Calculated properties

Zn4Si2O7(OH)2·H2O (space group Imm2) by r²SCAN => energy of formation -1.88 eV/atom; vs measured: formation enthalpy = -3865 kJ/mol for Zn4Si2H4O10 (298.15 K, melt solution calorimetry)
Cu$_2$Al$_2$SeS$_3$ (space group C2) by a fit to the RPA's screening (on r2SCAN's bands) => inverse range of the screening 1.27 Å⁻¹
LiErO2 (space group P21/c) by r²SCAN => volume 12.5 Å³/atom; vs measured: volume = 12.66 Å³/atom (diffraction)
Cs$_5$Bi$_4$(0 0 1) (space group C2/m) by r2SCAN+rVV10 => work function 1.89 eV
bixbyite indium(III) oxide (space group Ia$\bar{3}$), carriers: electrons, level: amset, length: 16, thickness: 5, oxide: 1, gates: 2, supply: 0.7, off: -8 by DEVSIM, from AMSET on r2SCAN's bands => on-current of the n-type transistor 1178 μA/μm
Sr$_7$Nb$_6$O$_{21}$ (space group R$\bar{3}$) by r²SCAN => shear modulus 74 GPa, Young's modulus 189 GPa
Y$_2$Ge$_3$O$_9$ (space group P6$_3$/m) by r²SCAN => volume 14.5 Å³/atom
HfZr4N (space group P63/mmc) by r²SCAN => net moment 0.00 μB/atom
Pb$_2$(PO$_4$)I (space group P2$_1$/c) by r²SCAN => shear modulus 15 GPa, Young's modulus 39 GPa
PuPt$_2$ (space group Fd$\bar{3}$m) by r²SCAN (remark: the magnetic order is undecided) => net moment 1.74 μB/atom
La$_3$ScAl$_8$ (space group R3m) by r²SCAN => energy of formation -0.50 eV/atom
Li$_3$BiSiO$_5$ (space group Pna2$_1$) by DD-r2SCANH with spin-orbit coupling => excess of the least direct gap over the band gap by DD-r2SCANH 0.00 eV
Hf$_3$N$_2$ (space group P6$_3$mc) by r²SCAN => theoretical band gap 0.00 eV
Cu$_5$Ge$_2$ (space group Cmcm), $\mathrm{N_{i}}$ by r²SCAN (remark: sensitive to the k-mesh, with the framework broken) => binding energy of one added N atom -1.88 eV
double perovskite Sr$_2$ScSbO$_6$ (space group P2$_1$/c) by r²SCAN => theoretical band gap 4.54 eV
Ca$_2$Fe$_2$N$_3$ (space group C2/m) by r²SCAN => net moment 0.00 μB/atom
Y$_{12}$Cu$_5$In (space group Immm) by GGA-PBEsol => net moment 0.00 μB/atom
TiGeO$_3$(0001) (space group R$\bar{3}$) by band alignment (HSE06, as a correction to r2SCAN+rVV10) => limiting barrier from CdTe by HSE06 -0.05 eV, barrier for holes from CdTe by HSE06 at the most stable face -0.05 eV, barrier for electrons from CdTe by HSE06 at the most stable face 0.51 eV
AgPTe(1 0 0) (space group Pnma) by r²SCAN => surface energy 0.19 J/m2
SnIrSe(0 1 0) (space group P2$_1$) by r²SCAN (remark: may be polar) => surface energy 1.21 J/m2
Zn$_2$SiO$_5$ (space group Imm2), neutral $\mathrm{V_{Si}}$, Si-rich by r²SCAN => defect formation energy 13.14 eV
ZrTaC$_2$(10$\bar{1}$4) (space group R$\bar{3}$m) by r²SCAN => adsorption energy of whole H2O in r2SCAN -0.73 eV
Zr$_5$Bi(21$\bar{3}$0) (space group P$\bar{6}$2m) by r²SCAN => surface energy 1.35 J/m2
LaBi$_3$Te$_6$ (space group R3m) by r²SCAN => energy of formation -0.63 eV/atom
CdSiAsP (space group I212121) by r2SCAN+rVV10 => bulk modulus 78 GPa
langasite-type BNGS by r²SCAN => energy of formation -2.88 eV/atom
C54 titanium disilicide(1 1 1) by the study of adsorption in BEEF-vdW (on RPBE's structures) => spread of the adsorption energy of H over BEEF-vdW's ensemble 0.06 eV, spread of the adsorption energy of CO over BEEF-vdW's ensemble 0.13 eV, spread of the adsorption energy of H less that of CO over BEEF-vdW's ensemble 0.10 eV
V3GaN (space group Cmcm) by r²SCAN => bulk modulus 155 GPa
barium disulfide (space group I4/mcm) by an optimally tuned hybrid (PBE-based, with a spin-orbit correction) => theoretical excess of the least direct gap over the band gap, by the optimally tuned hybrid 0.34 eV
GaSbTe$_2$ (space group R3m) by r2SCAN+rVV10 => bulk modulus 25 GPa
K$_3$ReN$_3$ (space group P2$_1$/c), $\mathrm{H_{i}}$ by the study of a defect (r2SCAN, against HSE06's band edges) => formation energy of interstitial H⁺ at the valence-band top 0.10 eV, defect's formation energy in mid-gap, under the growth that favours it 1.24 eV
wurtzite-stannite Ag$_2$HgSnS$_4$, $\mathrm{Cl_{i}}$ by r2SCAN+rVV10, against HSE06's band edges => defect's donor level, below the conduction-band bottom 0.38 eV, defect's acceptor level, above the valence-band top 0.66 eV, defect's deepest level, from the nearer band edge 0.38 eV